Simulation summary

Within LDA, trigonal ordered IrAl0.5In0.5 [P-3m1] is found to have a density of states within about 0.4 eV of the Fermi level of 0.411 states/eV per atom. Within r²SCAN, orthorhombic Ti3TaC3 [Cmcm] (under biaxial strain of -0.8% in the (010) plane) is found to have a theoretical band gap of 0.00 eV. LaInS2 [R-3m] was studied in B1WC, where its volume equals 27.8 Å³/atom. Within PBEsol, rhombohedral LaFCl2 [R3m] (uniaxial [1-100] strain of +0.5%) is found to have a theoretical smallest direct gap of 4.219 eV. cubic ordered Cd0.25Hg0.75S [P-43m] was studied in HSE06, where its formation energy equals -0.38 eV/atom. Within PBEsol, orthorhombic Ge2Si11C [Imm2] (under biaxial strain of +2.4% in the (100) plane) is found to have a density of states within about 0.4 eV of the Fermi level of 0.088 states/eV per atom, an energy relative to the unstrained cell of 13.18 meV/atom and a mean in-plane stress, positive in tension of 4.557 GPa. trigonal BAl2P2As [P3m1] was studied in r²SCAN, where its mean electron effective mass equals 0.18 m_e. BaHfSb2O8 [C2/m] (+0.75% biaxial strain in the (001) plane) was studied in LMBJ (remark: doubtful), where its mean electron effective mass equals 0.68 m_e. Within r²SCAN, monoclinic CrTa4NbB6 [P2/m] (constrained to the CrTa4NbC6 lattice) is found to have a bulk modulus of 322 GPa. Within r2SCAN+D3(BJ), triclinic C16H16N2Se4 [P-1] (constrained to the C16H16N2S4 lattice) (remark: doubtful) is found to have a hole mass (harmonic mean over directions) of 4.268 m_e. Within PET-MAD-S 1.6 (machine-learned potential), In2B4PSb5 [P3m1] is found to have a formation energy of 0.29 eV/atom. tetragonal PuNTe [P4/nmm] (under biaxial strain of +2% in the (001) plane) was studied in HSE12, where its largest spin moment on one atom equals 3.684 μB. hexagonal La2S2HF [P-6m2] was studied in r²SCAN, where its volume equals 19.0 Å³/atom. Experimentally, BiTe (Fm-3m) has a volume of 33.85 Å³/atom (diffraction). Within OFR2, cubic BiTe [Fm-3m] is found to have a volume of 32.7 Å³/atom. monoclinic PbCd2SSe2 [Cm] was studied in HSE06, where its mean distance from the Pb site to its 4 nearest neighbours equals 2.937 Å. Al7N2P5 [I-4m2] was studied in SG4, where its mean electron effective mass equals 0.24 m_e. Within GFN1-xTB (tight binding), rhombohedral InGa6P7 [R3m] is found to have a volume of 22.8 Å³/atom. tetragonal BaPbRhGe2 [I4mm] was studied in HSE06, where its lowest optical phonon at the zone centre (negative if imaginary) equals 66.96 cm⁻¹. Within r²SCAN, tetragonal RuIr8 [I4/mmm] (uniaxial [100] strain of -3%) is found to have a volume of 14.0 Å³/atom. HfTiTl4Al6 [I-42m] was studied in PET-MAD-S 1.6 (machine-learned potential), where its shear modulus (Hill average) equals 37.23 GPa, its Young's modulus (Hill average) equals 94.41 GPa, its elastic constant C11 equals 117.7 GPa, its elastic constant C12 equals 28.01 GPa, its elastic constant C13 equals 45.80 GPa and its elastic constant C33 equals 142.7 GPa. In the lab, Ba2TiO4 (P21/c) shows a volume of 17.61 Å³/atom (diffraction). Within PET-MAD-S 1.6 (machine-learned potential), tetragonal Ba2TiO4 [I4/mmm] is found to have a volume of 15.3 Å³/atom. Within r²SCAN, trigonal InAlWO6 [P-31c] (under biaxial strain of +2.4% in the (11-20) plane) is found to have a theoretical band gap of 2.93 eV. Within r²SCAN, orthorhombic HfZr3NbN5 [Imm2] (sheared by +6.75% between the [001] and [010] axes) is found to have a density of states within about 0.2 eV of the Fermi level of 0.358 states/eV per atom, an energy relative to the unstrained cell of 19.44 meV/atom and a shear stress of 7.717 GPa. rhombohedral LiOsBi2O6 [R3] was studied in PBEsol (remark: doubtful: the smearing may have much effect on the result), where its largest spin moment on one atom equals 1.843 μB. Within PBEsol, tetragonal Y2SO6 [I-42m] is found to have a hole mass (harmonic mean over directions) of 2.473 m_e. Within PET-OMat-S (machine-learned potential), Cd6S5Te [R3] (remark: without LO-TO splitting) is found to have a highest zone-center phonon frequency of 269 cm-1. Within DSH, CS2 [Cmce] (+4.5% biaxial strain in the (010) plane, other dimensions held) is found to have a theoretical band gap of 6.36 eV. Within r²SCAN, triclinic Pt2NiPdS8 [P-1] is found to have a density of states within about 0.4 eV of the Fermi level of 0.240 states/eV per atom. In4NP2As [P3m1] was studied in GFN1-xTB (tight binding), where its volume equals 24.5 Å³/atom. Within HSE06, TlZnI3 [C2/m] is found to have an onset of strong absorption (10 per μm) of 4.003 eV, a reflectance at 589 nm of 15.54 %, a refractive index at 589 nm of 2.302, an extinction coefficient at 589 nm of 0.000, a refractive index at 193 nm of 1.677 and an extinction coefficient at 193 nm of 1.605. Within MACE-MPA-0 (machine-learned potential), cubic Bi12HfO20 [I23] is found to have a formation energy of -1.57 eV/atom. rhombohedral ordered LiLuPdSi0.5Ge0.5 [R3m] was studied in SCAN0, where its theoretical smallest direct gap equals 1.934 eV.